First-principles data

DFT (PBE) predicts that cubic PbHfO3 (Pm-3m) has a calculated min. direct gap of 2.475 eV. In the lab, PbHfO3 (perovskite, Pbam) shows a band gap of 3.4 eV (optical measurement). SCAN gives MgO3Zr (I4/mcm, #140) a calculated bandgap of 2.60 eV. DFT (PBE) predicts that ordered Sn0.5Ge0.5Se0.25Te0.75 (Cm, #8) (+0.75% [001] uniaxial strain) has a calculated min. direct gap of 0.441 eV. PET-OMat-S (machine-learned potential) gives ordered YSc0.5In0.5N2 (R3m, #160) ((0001) in-plane biaxial strain of -1.5%) a ΔE vs. the undeformed cell of 7.154 meV per atom and a ⟨σ_∥⟩ (tension positive) of -5.787 GPa. DFT (PBEsol) gives I6LiSbTl2 (Fm-3m, #225) (remark: without LO-TO splitting) a highest-frequency Γ mode without LO–TO splitting of 241 cm^-1. MACE-MPA-0 (machine-learned potential) predicts that Mn3O8Ru (Pm, #6) (-0.8% [100] uniaxial strain) (remark: not the ground state) has a ΔE vs. the undeformed cell of 0.132 meV per atom and a σ (uniaxial, tension positive) of -0.401 GPa. DFT (PBEsol) gives ordered InP0.5As0.5 (R3m, #160) (remark: doubtful: it includes the strain energy of another functional's geometry) an E_form of -0.20 eV per atom. GW (G0W0 from PBE) predicts that marcasite-type As2Ru (at a pressure of 8 GPa) has a calculated bandgap of 0.84 eV. As measured, As2Ru (Pnnm) at ambient pressure has a band gap of 0.69 eV (powder, temperature-dependent resistivity). DFT (PBE) predicts that HfO8Ti2V (Pmmm, #47) has an E_form of -2.94 eV per atom. r²SCAN+D3(BJ) gives ordered GaSe0.5S0.5 (R3m, #160) a calculated bandgap of 1.53 eV. SevenNet-l3i5 (machine-learned potential) predicts that MoN2Ta (P3m1, #156) (remark: without LO-TO splitting) has a highest-frequency Γ mode without LO–TO splitting of 681 cm^-1. r2SCAN meta-GGA gives Cr3Si4Ta (R3, #146) a calculated bandgap of 0.00 eV.